Calculations on YTi2Ge4 [Immm] (on the lattice of YSc2Ge4) with DFT-PBEsol yield a computed band gap of 0.00 eV.
With HSEsol, we obtain for VFeGa [I4mm] a computed band gap of 0.00 eV.
Calculations on BaLa<sub>2</sub>Nb<sub>2</sub>O<sub>9</sub> [I4/mmm] (under uniaxial strain of -0.5% in the [100] direction) with hybrid DFT (HSE06) yield a computed band gap of 2.92 eV.
Calculations on GaS [R-3m] (+2% equibiaxial strain in (10-10), other strain components zero) with DFT (LDA) yield a computed band gap of 1.33 eV. Measurements on GaS (3-layer polytype, R-3m) find a band gap of 2.55 eV (film, room-temperature photoluminescence).
Calculations on TiRuPd<sub>2</sub>Si<sub>5</sub> [P3m1] with MS2 yield a computed band gap of 0.00 eV.
Calculations on MgGa<sub>2</sub>SiO<sub>6</sub> [R3] with hybrid DFT (HSE06) yield a computed band gap of 5.59 eV.
Calculations on SrCaPb [Pnma] (shear strain of +1.2% between the [010] and [001] directions) with r2SCANh yield a computed band gap of 0.93 eV.
Calculations on TiAl<sub>8</sub> [I4/mmm] with hybrid DFT (HSE06) yield a computed band gap of 0.00 eV.
With hybrid DFT (HSE06), we obtain for Pd<sub>2</sub>Zn<sub>3</sub> [P-3m1] (+1% equibiaxial strain in (0001)) a computed band gap of 0.00 eV.
With DFT-PBEsol, we obtain for AuSbO<sub>2</sub> [R-3m] (at the lattice parameters of InSbO<sub>2</sub>) a computed band gap of 0.00 eV.
With HSE12s, we obtain for NpS [Fm-3m] (+2.4% biaxial strain in the (001) plane, other dimensions held) a computed band gap of 0.00 eV.
Calculations on Ti<sub>2</sub>InAl [P4/mmm] (-0.8% equibiaxial strain in (100)) with hybrid DFT (HSE06) yield a computed band gap of 0.00 eV.